DFT results

CdHfCl6 [R3]; DFT (LDA) (remark: doubtful: it includes the strain energy of another functional's geometry); enthalpy of formation: -1.74 eV atom⁻¹
GePd2Si [#4]; PET-MAD-S 1.6 (machine-learned potential); enthalpy of formation: -0.32 eV atom⁻¹
CrSnTe3, atomically thin sheet; PET-OMat-S (machine-learned potential); enthalpy of formation: -0.15 eV atom⁻¹
AgLuSe2 [#19]; MACE-MPA-0 (machine-learned potential); enthalpy of formation: -1.20 eV atom⁻¹
O3PbSe, atomically thin sheet; DFT-r2SCAN; enthalpy of formation: -1.01 eV atom⁻¹
AlF7Na2Ni weberite; optB88-vdW (remark: doubtful: it includes the strain energy of another functional's geometry); enthalpy of formation: -3.01 eV atom⁻¹
GaBAsSb [R3m]; PET-MAD-S 1.6 (machine-learned potential); enthalpy of formation: -0.03 eV atom⁻¹
rock salt NSc; AM05 (remark: doubtful: it includes the strain energy of another functional's geometry); enthalpy of formation: -2.21 eV atom⁻¹ [expt.: formation enthalpy = -297.9 kJ/mol, or -1.544 eV/atom (NaCl type, 298 K)]
As2Se3 [C2/m]; revTPSS (remark: doubtful: it includes the strain energy of another functional's geometry); enthalpy of formation: -0.13 eV atom⁻¹ [expt.: As2Se3 (phase not stated): formation enthalpy = -24.5 kcal/mol (298 K)]
Al2Bi3Ga3O12 [#146]; DFT-PBE; enthalpy of formation: -1.80 eV atom⁻¹
antifluorite K2Te; DFT-PBEsol (remark: doubtful: it includes the strain energy of another functional's geometry); enthalpy of formation: -1.00 eV atom⁻¹
O4SiSn [#31]; DFT-PBE; enthalpy of formation: -1.95 eV atom⁻¹
Sc4Ga3AlN8 [Cm]; DFT-PBEsol; enthalpy of formation: -1.25 eV atom⁻¹
Bi3Ge4SbTe10 [#6]; DFT-PBE; enthalpy of formation: -0.11 eV atom⁻¹
1T-HfS2; MACE-MPA-0+D3(BJ) (machine-learned potential); enthalpy of formation: -1.70 eV atom⁻¹
As2BaGa2 [#14]; PET-OMat-S (machine-learned potential); enthalpy of formation: -0.64 eV atom⁻¹
GeTiY [#129]; MACE-MPA-0 (machine-learned potential); enthalpy of formation: -0.72 eV atom⁻¹
SnCuO2 [P4mm], sheet, 1 layer; SevenNet-l3i5 (machine-learned potential) (remark: doubtful: it includes the strain energy of another functional's geometry); enthalpy of formation: -0.83 eV atom⁻¹
Sb2Th [#129]; DFT-PBEsol; enthalpy of formation: -0.80 eV atom⁻¹
Ti2SnO6 [C222]; SevenNet-0 (machine-learned potential); enthalpy of formation: -2.49 eV atom⁻¹
In4Te3 [R-3m]; DFT (LDA) (remark: doubtful: it includes the strain energy of another functional's geometry); enthalpy of formation: -0.27 eV atom⁻¹ [expt.: In4Te3 (Pnnm): formation enthalpy = -235.5 kJ/mol (powder, 298.15 K, bomb calorimetry of the reaction with Te to InTe)]
In3SbAs2 [Cmc21]; MACE-MPA-0+D3(BJ) (machine-learned potential); enthalpy of formation: -0.14 eV atom⁻¹
Al8AsP6Sb [#160]; PET-OMAD-S (machine-learned potential); enthalpy of formation: -0.47 eV atom⁻¹
AlAs3Ga2 [#44]; DFT-r2SCAN; enthalpy of formation: -0.51 eV atom⁻¹